DFT results

Q: What does hybrid DFT (HSE06) give for orthorhombic HfZrTiO6 (Imm2)?
A: The theoretical direct gap E_g,dir is 3.258 eV.

Task: estimate the r²SCAN+D4 result for a 2D sheet of AlN.
Answer: theoretical direct gap E_g,dir 4.162 eV

Task: estimate the DFT (PBE) result for trigonal HfSi3C4 (P3m1) (pressure: 3 GPa).
Answer: theoretical direct gap E_g,dir 0.934 eV

Q: What does DFT (PBE) give for cubic Na3AuO (Pm-3m)?
A: The theoretical direct gap E_g,dir is 0.990 eV.

Task: estimate the HSE03 result for 1T-HfS2 (P-3m1).
Answer: theoretical direct gap E_g,dir 2.486 eV

Task: estimate the mBJ result for tetragonal BaSrF4 (P4/mmm) (ε_biax = -1% in the (100) plane).
Answer: theoretical direct gap E_g,dir 9.690 eV

Task: estimate the HSE06@PBE result for ZrO2 (P42/nmc) (+2.4% biaxial strain in the (001) plane, other dimensions held).
Answer: theoretical direct gap E_g,dir 5.773 eV
Experiment gives ZrO2 (tetragonal, P42/nmc) a smallest direct gap of 5.87 eV (film, nanostructure, 5 nm layers in Al2O3 nanolaminate, Al2O3 absorption subtracted, optical transmission and reflection).

Task: estimate the HSEsol result for orthorhombic Li2BiSbO4 (Pmma).
Answer: theoretical direct gap E_g,dir 1.467 eV

Task: estimate the PBE0@PBE result for a 2D sheet of InGaTe2.
Answer: theoretical direct gap E_g,dir 2.655 eV

Q: What does DFT (r2SCAN) give for a sheet of Bi2Te2Se?
A: The theoretical direct gap E_g,dir is 1.451 eV.

Task: estimate the DFT (LDA) result for trigonal TiSn2S3Se3 (P3m1) (+2.4% biaxial strain parallel to (0001), zero out-of-plane strain).
Answer: theoretical direct gap E_g,dir 0.322 eV

Task: estimate the WC result for rhombohedral Ba2PCl (R-3m) (+1.6% strain applied along the [11-20] axis).
Answer: theoretical direct gap E_g,dir 1.037 eV

Q: What does PBE0@PBE give for rock-salt ZnO (Fm-3m) (+2% uniaxial strain along [110])?
A: The theoretical direct gap E_g,dir is 4.284 eV.
When unstrained ZnO (P63mc) is measured, the band gap is 3.24 eV (powder, diffuse reflectance).

Task: estimate the DFT (LDA) result for SiO2 (P6222).
Answer: theoretical direct gap E_g,dir 5.873 eV
Experiment gives SiO2 (P42/mnm) an optical gap of 8.75 eV (single crystal, 290 K, optical absorption threshold).

Q: What does DFT (r2SCAN) give for tetragonal Ti3ZrO8 (P-4m2) (fixed Hf3ZrO8 cell)?
A: The theoretical direct gap E_g,dir is 2.551 eV.

Q: What does r²SCANh give for ilmenite-type SnTiO3?
A: The theoretical direct gap E_g,dir is 2.307 eV.

Q: What does hybrid DFT (HSE06) give for trigonal InGaPAs (P3m1) (+2.4% biaxial strain parallel to (0001), zero out-of-plane strain)?
A: The theoretical direct gap E_g,dir is 0.471 eV.

Task: estimate the GLLB-SC result for monoclinic BaPCl (Cc) (ε_biax = -2% in the (001) plane).
Answer: theoretical direct gap E_g,dir 1.961 eV

Task: estimate the HSE03 result for TiSiO4 (Cmmm) (-2.25% biaxial strain in the (010) plane).
Answer: theoretical direct gap E_g,dir 2.396 eV

Q: What does GLLB-SC give for GeBi3SbTe7 (P3m1)?
A: The theoretical direct gap E_g,dir is 0.731 eV.

Q: What does vdW-DF-C09 give for tetragonal ZnSn5O6 (P4mm)?
A: The theoretical direct gap E_g,dir is 1.134 eV.

Q: What does r²SCAN0 give for rutile MnF2?
A: The theoretical direct gap E_g,dir is 6.174 eV and the largest single-site spin moment (m_max) is 4.663 μB.
When it is measured, the band gap is 9.0 eV (rutile) and the ordered moment is 5 μB (rutile, for Mn).

Q: What does GLLB-SC give for PbTi2SnO6 (P4/mmm) (at 3 GPa)?
A: The theoretical direct gap E_g,dir is 2.346 eV.

Task: estimate the PBE+rVV10L result for Ag2SnBr6 (Fm-3m).
Answer: theoretical direct gap E_g,dir 0.711 eV

Task: estimate the SCAN result for orthorhombic Ta2O5 (Cmmm) (ε_biax = +0.8% in the (001) plane).
Answer: theoretical direct gap E_g,dir 3.243 eV
Experiment gives unstrained Ta2O5 (Amm2) a band gap of 4.0 eV (powder, diffuse reflectance).

Q: What does HSE06@PBE give for monoclinic AlGa3O6 (Cm)?
A: The theoretical direct gap E_g,dir is 4.199 eV.
Experimentally, Al0.5Ga1.5O3 (alloy, monoclinic beta, C2/m) has a band gap of 5.15 eV (film, XPS energy loss onset).

Task: estimate the HSE06@PBE result for a sheet of ZrPtS4 (-2% uniaxial strain in its plane, at right angles to a shortest lattice vector).
Answer: theoretical direct gap E_g,dir 1.920 eV

Q: What does DFT (r2SCAN) give for Cu2Ga2SSe3 (C2)?
A: The theoretical direct gap E_g,dir is 0.475 eV.
Experimentally, CuGaS0.5Se1.5 (alloy, I-42d) has a band gap of 1.87 eV (experimental value quoted from Samanta).

Q: What does hybrid DFT (HSE06) give for cubic GaAs (F-43m) (fixed GaP cell)?
A: The theoretical direct gap E_g,dir is 2.478 eV.
Experiment gives unstrained GaAs (zincblende, F-43m) a band gap of 1.43 eV.

Task: estimate the HSE06@PBE result for WMo3Se8 (P-6m2) (+1% uniaxial strain along [1-100]).
Answer: theoretical direct gap E_g,dir 1.942 eV

Q: What does GW (G₀W₀@PBE) give for orthorhombic NaNO2 (Imm2) (+2% strain applied along the [010] axis)?
A: The theoretical direct gap E_g,dir is 6.798 eV.
When unstrained NaNO2 (Imm2) is measured, the optical gap is 3.14 eV (single crystal, 298 K, approximate, optical absorption edge).

Task: estimate the hybrid DFT (HSE06) result for orthorhombic PbV2O6 (Pnma) (+1.2% [001]/[010] shear strain).
Answer: theoretical direct gap E_g,dir 3.253 eV
In experiments on unstrained PbV2O6 (Pnma), the band gap is 2.6 eV.